{"compound": "Ba2RhTaO6", "space_group": "Fm-3m", "method": "DFT-r2SCAN", "formation energy per atom [eV atom⁻¹]": -2.73}
{"compound": "ZrPSe", "space_group": "I4/mmm", "method": "r²SCAN+rVV10", "formation energy per atom [eV atom⁻¹]": -1.19}
{"compound": "Pt2Si3 (10-12) surface", "space_group": "P63/mmc", "method": "DFT-r2SCAN", "remark": "perhaps lowered by a distortion", "E_surf [J m⁻²]": 1.21}
{"compound": "LaRh3Si2", "space_group": "Imma", "method": "r²SCAN+rVV10", "ρ [g/cm³]": 8.56, "energy relative to competing phases [meV atom⁻¹]": -58, "E_coh [eV atom⁻¹]": 6.34, "DOS at EF [per eV per atom]": 0.16}
{"compound": "Tb2Mo2C3", "space_group": "C2/m", "method": "DFT-r2SCAN", "atomic volume [Å³/atom]": 14.9}
{"compound": "HfBe (111) surface", "space_group": "Pm-3m", "method": "r²SCAN+rVV10", "E_surf [J m⁻²]": 2.77}
{"compound": "TiN on 1.8 nm HfO2 and 0.7 nm SiO2, cap plane with 1 Al, oxygen plane with 3 N", "method": "DFT-PBE", "interfacial separation energy [J m⁻²]": 7.03}
{"compound": "Ce2Th3N6H2", "space_group": "R-3m", "method": "r²SCAN+rVV10", "atomic volume [Å³/atom]": 15.4}
{"compound": "10^20.22 cm⁻³ Ga-doped germanium grown at a temperature of 800 °C", "method": "Our DFT code (r²SCAN)", "base-10 logarithm of the hole concentration per cm³": 20.22, "log₁₀ of the solute saturation concentration in cm⁻³": 20.88, "dopant supersaturation [eV]": -0.531}
{"compound": "Ba2Pd2H (001) surface", "space_group": "Amm2", "method": "DFT-r2SCAN", "E_surf [J m⁻²]": 0.37}
{"compound": "Li2BeSiO4", "space_group": "Pc", "method": "G0W0 with the Bethe-Salpeter equation (from r²SCAN)", "G0W0-BSE energy of the first direct exciton [eV]": 8.99, "theoretical exciton binding energy included in the optical gap [eV]": 1.09}
{"compound": "cubic rhenium(VI) oxide (111) surface", "space_group": "Pm-3m", "method": "DFT-r2SCAN", "E_surf [J m⁻²]": 0.87}
{"compound": "Na2CdSiO4", "space_group": "Pc", "method": "DFT-r2SCAN", "net magnetic moment μ [μB per atom]": 0.00}
{"compound": "ThN2H2 (0001) surface", "space_group": "P-3m1", "method": "r²SCAN+rVV10", "E_surf [J m⁻²]": 0.19}
{"compound": "orthorhombic perovskite strontium hafnium oxide", "space_group": "Pnma", "method": "DD-r²SCANH with spin-orbit coupling", "theoretical E_gap [eV]": 6.86, "experiment": "SrHfO3 (Pnma): band gap = 6.1 eV (film, spectroscopic ellipsometry)"}
{"compound": "TeOBr2", "space_group": "P21/m", "method": "r²SCAN+rVV10", "ρ [g/cm³]": 4.91, "E_coh [eV atom⁻¹]": 2.73}
{"compound": "ThRhGeSi2 (100) surface", "space_group": "I4mm", "method": "RPBE", "E_ads(H) from RPBE [eV]": 0.15, "adsorption energy of CH3 calculated with the RPBE functional [eV]": 0.79, "DFT-RPBE adsorption energy of atomic hydrogen minus that of CH3 [eV]": -0.64}
{"compound": "PaRu3 (221) surface", "space_group": "Pm-3m", "method": "DFT-PBE", "E_surf [J m⁻²]": 2.07}
{"compound": "PbCdI3", "space_group": "P-31m", "method": "r²SCAN+rVV10", "atomic volume [Å³/atom]": 40.6}
{"compound": "Ni (nickel)", "system": "no spin", "method": "DFT-r2SCAN", "formation energy per atom [eV atom⁻¹]": 0.12}
{"compound": "SrInGeH", "space_group": "P3m1", "method": "r²SCAN+rVV10", "atomic volume [Å³/atom]": 21.6}
{"compound": "LiIrAl2 (110) surface", "space_group": "Fm-3m", "method": "DFT-PBE", "WF [eV]": 4.31}
{"compound": "Ac2Sn2O7", "space_group": "Cmc21", "method": "DFT-r2SCAN", "ρ [g/cm³]": 8.22, "energy relative to competing phases [meV atom⁻¹]": 31, "E_coh [eV atom⁻¹]": 5.77}
{"compound": "scheelite-type zirconium orthogermanate", "method": "DFT-r2SCAN", "formation energy per atom [eV atom⁻¹]": -2.80}
{"compound": "EuAl2Ge2", "space_group": "P-3m1", "method": "r²SCAN+rVV10", "remark": "the magnetic order is undecided", "net magnetic moment μ [μB per atom]": 1.39, "experiment": "saturation moment per atom = 1.4 μB (trigonal CaAl2Si2-type, single crystal, 2 K, isothermal magnetization)"}
{"compound": "0.95 µm of Ga2AsP, doped to 1e15 cm⁻³", "method": "VASP (mBJ)", "remark": "an upper limit", "log₁₀ J_tun at breakdown [A/cm²]": -20}
{"compound": "fluorine-terminated (111) diamond surface strained by −1%", "method": "Our DFT code (LDA)", "remark": "counted from the hydrogen-terminated face", "induced surface stress [N/m]": -3.04}
{"compound": "Sc3TiGeAs3", "space_group": "Pm-3m", "method": "r²SCAN+rVV10", "atomic volume [Å³/atom]": 19.5}
{"compound": "AlB2-type yttrium disilicide (10-11) surface", "method": "DFT-PBE", "E_surf [J m⁻²]": 0.58}
{"compound": "Tl2Pb5Bi2Te10", "space_group": "R-3m", "system": "(0001) surface", "method": "DFT-r2SCAN", "WF [eV]": 5.51}
{"compound": "RbHo3Al10C10", "space_group": "P21/m", "method": "DFT-r2SCAN", "atomic volume [Å³/atom]": 13.1}
{"compound": "ThSi2 (thorium disilicide)", "space_group": "I41/amd", "system": "(001) slab", "method": "DFT-PBE", "E_surf [J m⁻²]": 0.96}